First-principles data

In2SnTe (I-42d) | r2SCAN+rVV10 | calculated band gap E_g: 0.12 eV
B-Nb2O5 (C2/c) | TASK | calculated band gap E_g: 3.50 eV; vs measured: Nb2O5 (phase not stated): band gap = 3.4 eV (approximate)
CuCd2GaTe4 (I-42m) | DD-r2SCANH with spin-orbit coupling | calculated band gap E_g: 1.10 eV
Mg8Cd4Zn4OS15 (Cm) | r2SCANh | calculated band gap E_g: 3.13 eV
BaCa2Sn2O7 (Cmc21) | DD-r2SCANH with spin-orbit coupling | calculated band gap E_g: 4.87 eV
Mg3UN4 (P2/c) | r²SCAN | calculated band gap E_g: 1.33 eV
CeIrAsN (P4/nmm) | r²SCAN | calculated band gap E_g: 0.00 eV
β-ZnP2 (P21/c) | r2SCAN+rVV10 | calculated band gap E_g: 0.94 eV; vs measured: band gap = 1.6 eV (a direct gap, at an unstated temperature, from exciton absorption spectra)